First-principles data

Ti2WGe6 (C222, #21); PBEsol+SOC; density of states within about 0.4 eV of the Fermi energy: 0.350 states/eV per atom
SnGeS3Se (P1, #1), chlorine incorporated on the sulfur sublattice (site 1 of 3), site fraction 1/18; r2SCAN; ΔE_sub: 0.16 eV
yttrium diboride (YB2) (Cmmm, #65); revPBE; density of states within about 0.4 eV of the Fermi energy: 0.335 states/eV per atom
GaAlN2 (P3m1), O substituting for N (next to 4 Al), 25% O; PBE (remark: doubtful: the moment doesn't fit the electron count, so bands are partly filled on this k-mesh); total spin magnetic moment of the cell: 0.514 Bohr magnetons; largest on-site spin moment: 0.077 Bohr magnetons
TaW2N3 (R32, #155); PBEsol; density: 15.91 g/cc; mean nearest-neighbour (NN) spacing: 2.192 Å; unit-cell parameter a: 4.982 Å; lattice parameter c: 8.601 Å; avg. distance from W to its 6 NNs: 2.193 Å; avg. distance from Ta to its 6 NNs: 2.195 Å
NbAs (I41md), (100) surface, 6.9 Å film; PBE; surface energy: 2.15 J m-2
HfCoNiSi2 (C2/m, #12), zinc incorporated on the cobalt sublattice, site fraction 1/6; PBEsol; unit-cell parameter a: 10.38 Å; b-axis lattice constant: 3.695 Å; lattice parameter c: 7.393 Å; avg. dopant–NN distance (4 neighbors): 2.341 Å; per-atom volume change ΔV/V_0: 1.131 %
GaAlB2N4 (P3m1), (11-20) surface, 7.2 Å film; PBE0@PBE; ionization energy: 6.30 eV
ordered Cd0.75Hg0.25Te (Cm, #8), (010) slab, film 6.9 angstroms in thickness; PBEsol; ionization energy: 5.38 eV
Li2PdO2 (Immm); CHGNet 0.3.0 (machine-learned potential); volume per atom: 10.8 Å³/atom [experimental value: volume 10.41 Å³/atom (diffraction)]
HfWCGe (R3m), N substituting for C, 1 in 7; r2SCAN; unit-cell parameter a: 3.269 Å; lattice parameter c: 18.88 Å; avg. dopant–NN distance (6 neighbors): 2.227 Å; per-atom volume change ΔV/V_0: -0.221 %
tetragonal caesium bifluoride, neutral cesium vacancy, 32-atom supercell; PBEsol; total spin magnetic moment of the cell: 0.992 Bohr magnetons; largest on-site spin moment: 0.039 Bohr magnetons
Pd3AuSn2 (P-3m1, #164), neutral gold vacancy, 36-atom supercell, referenced to the pure elements; PET-OMat-S (machine-learned potential); formation energy: 0.45 eV
tellurium dioxide (TeO2) (P43212, #96), (001) slab, film 11.2 angstroms in thickness; PBEsol; mean nearest-neighbour (NN) spacing: 1.901 Å; vertical distance between the film's topmost and bottommost nuclei: 10.11 Å; closest atom–atom distance: 1.897 Å
ordered Hf0.5Ti0.5Si (P21/m, #11); PBE (remark: doubtful: it includes the strain energy of another functional's geometry); ΔE_f: -0.75 eV/atom
FeB-type titanium monosilicide (Pnma, #62), tantalum incorporated on the titanium sublattice, dopant: Ta, 25%; PBE; density of states within about 0.4 eV of the Fermi energy: 0.454 states/eV per atom